β-cristobalite silicon dioxide in #122, iron replacing silicon (Fe<sub>Si</sub>), 1/8 substitution / HSE06 / cell parameter a 5.087 angstrom / c-axis length 7.175 angstrom / average nearest-neighbor distance at the 4-coordinate dopant site 1.753 angstrom / volume change per atom 0.676 %
NiLaO<sub>2</sub> in #123, potassium replacing lanthanum (K<sub>La</sub>), 1/8 substitution / HSE03 / net spin magnetic moment per cell 5.926 μ_B / largest atomic spin magnetic moment 0.828 μ_B
GaInAg<sub>2</sub>Ca<sub>4</sub>(11-20) surface in #166, slab thickness = 5.2 Å / r2SCAN (remark: doubtful) / electronic density of states near the Fermi level (within about 0.2 eV) 0.599 states/eV per atom
nickel(II) oxide in #225 / r²SCAN+rVV10 (remark: not the ground state) / largest atomic spin magnetic moment 1.700 μ_B; vs measured: ordered moment 1.77 μB (rocksalt (cubic), antiferromagnetic, for Ni)
InRuNb<sub>6</sub> in #200, neutral niobium antisite on the ruthenium site (Nb<sub>Ru</sub>), 32-atom supercell, elemental reference states / PBEsol / defect formation enthalpy ΔH<sub>f</sub> 0.7 eV
copper(I) tetracyanoborate in #215, cobalt replacing boron (Co<sub>B</sub>), 1/4 substitution / PBEsol / average nearest-neighbor distance at the 4-coordinate dopant site 1.813 angstrom / volume change per atom 2.673 %
AgAu<sub>3</sub> in #25 / SCAN+rVV10 / electronic density of states near the Fermi level (within about 0.4 eV) 0.264 states/eV per atom
RhRu<sub>5</sub>Ta<sub>6</sub> in #12 / r²SCAN+SOC (remark: doubtful: it includes the strain energy of another functional's geometry) / formation energy -0.4 eV atom⁻¹
GaAgPtMg(110) surface in #216, slab thickness = 4.5 Å / MS-PBEl / computed electronic band gap 0.0 eV
ZnCu<sub>2</sub>SiSe<sub>3</sub>Te in #8, neutral copper antisite on the tellurium site (Cu<sub>Te</sub>), 32-atom supercell, elemental reference states / PBEsol / defect formation enthalpy ΔH<sub>f</sub> 2.6 eV
TiPt4S3Se7 in P3m1, neutral Se vacancy (site 1 of 7), 45-atom cell / r²SCAN+D3(BJ) / average outward breathing displacement of the defect's nearest neighbours -0.002 angstrom / maximum displacement of a host atom from its unrelaxed position 0.137 angstrom
KCsO<sub>8</sub>BrCl in #160 / PBEsol (remark: doubtful) / orientationally averaged effective hole mass (harmonic average) 6.830 m_e
Cd<sub>5</sub>MgSTe<sub>5</sub> in #156, neutral vacant cadmium site (Va<sub>Cd</sub>) (site 2 of 5), supercell size: 36 atoms / HSE06 / computed widest DOS gap near the Fermi level E<sub>F</sub> 1.159 eV / computed energy of the lowest unoccupied state relative to the highest occupied state 0.000 eV / largest atomic spin magnetic moment 0.069 μ_B
TiHf<sub>2</sub>S<sub>5</sub>Se, antimony replacing hafnium (Sb<sub>Hf</sub>) (next to 6 S) in a sheet, with 25% antimony / sX-LDA (remark: doubtful: the k-mesh, or the interpolation on it, may be too coarse) / computed widest DOS gap near the Fermi level E<sub>F</sub> 0.457 eV / net spin magnetic moment per cell 0.000 μ_B / largest atomic spin magnetic moment 0.000 μ_B
sudovikovite (platinum diselenide), neutral platinum interstitial (Pt<sub>i</sub>), 27-atom simulation cell, Se-rich chemical potentials / rVV10 / defect formation enthalpy ΔH<sub>f</sub> 3.0 eV
AgZn<sub>8</sub>Se<sub>9</sub> in #8, pair in the middle configuration / r2SCAN (remark: doubtful) / pair interaction energy (negative = attractive) -0.066 eV
Ta<sub>2</sub>Se in #129 / r²SCAN+D3(BJ) / electronic density of states near the Fermi level (within about 0.4 eV) 0.563 states/eV per atom
NbS<sub>2</sub>Br<sub>2</sub> in #12, 2D form, layer number N = 1 / MACE-MPA-0+D3(BJ) (machine-learned potential) / energy of cleavage 0.4 J/m^2
Ta2W3Mo2 in C2/m, neutral Mo-on-W antisite (8-fold site), 28-atom cell / r²SCAN+SOC / electronic density of states near the Fermi level (within about 0.4 eV) 0.517 states/eV per atom
Ir<sub>7</sub>Mn in #139 / PBEsol / electronic density of states near the Fermi level (within about 0.4 eV) 0.948 states/eV per atom / largest atomic spin magnetic moment 2.752 μ_B
Ni<sub>3</sub>Pt<sub>2</sub>Fe<sub>3</sub>Mn<sub>2</sub>(110) surface in #99, slab thickness = 3.7 Å / r2SCAN (remark: not the ground state) / E<sub>vac</sub> − E<sub>F</sub> 4.6 eV
Al<sub>6</sub>Cu<sub>2</sub>Ru in #164, silver replacing copper (Ag<sub>Cu</sub>), 1/8 substitution / MGGAC / electronic density of states near the Fermi level (within about 0.4 eV) 0.357 states/eV per atom
Cu<sub>4</sub>Au(110) surface in #87, slab thickness = 16.5 Å / EAM (force field) / surface energy per unit area 1.6 J/m^2; vs measured: Cu0.8Au0.2 (alloy): mean surface energy 1.16 J/m² (1123 K)
Sn<sub>2</sub>CaTe<sub>3</sub> in #164 / r2SCAN / orientationally averaged effective hole mass (harmonic average) 0.127 m_e
Al<sub>3</sub>Pt<sub>2</sub>Sr<sub>2</sub>(001) surface in #12, slab thickness = 19.4 Å / r²SCAN+SOC / electronic density of states near the Fermi level (within about 0.2 eV) 0.367 states/eV per atom
n = 2 Ruddlesden–Popper Ti<sub>2</sub>Sr<sub>3</sub>O<sub>7</sub>, barium replacing strontium (Ba<sub>Sr</sub>) (12-fold site), 1/6 substitution / optB88-vdW / computed widest DOS gap near the Fermi level E<sub>F</sub> 1.890 eV / computed energy of the lowest unoccupied state relative to the highest occupied state 1.890 eV; vs measured: undoped Ti2Sr3O7 (layered perovskite, I4/mmm): band gap 3.2 eV
tantalum disilicide in #153, scandium replacing tantalum (Sc<sub>Ta</sub>), 1/9 substitution / r²SCAN+rVV10 / electronic density of states near the Fermi level (within about 0.4 eV) 0.256 states/eV per atom
Nb<sub>4</sub>BaO<sub>6</sub> in #123, lead replacing niobium (Pb<sub>Nb</sub>) (5-fold site), 1/16 substitution / PBEsol / substitution energy E<sub>sub</sub> 5.1 eV
In6P2As3Sb in P1, neutral In vacancy (site 3 of 6), 24-atom cell, from the pure elements / r2SCAN / defect formation enthalpy ΔH<sub>f</sub> 2.6 eV
Mg3Cd3Se4Te2 in P3m1, Bi substituting for Te (next to 4 Cd), 1 in 8 / PBEsol / substitution energy E<sub>sub</sub> 1.7 eV
Al<sub>4</sub>Pt<sub>3</sub>Pd<sub>3</sub>Ca<sub>2</sub> in #65 / HSE06 / formation energy -1.1 eV atom⁻¹
Ga<sub>2</sub>In<sub>3</sub>Te<sub>5</sub> in #12 / r²SCAN-L / electronic density of states near the Fermi level (within about 0.2 eV) 0.392 states/eV per atom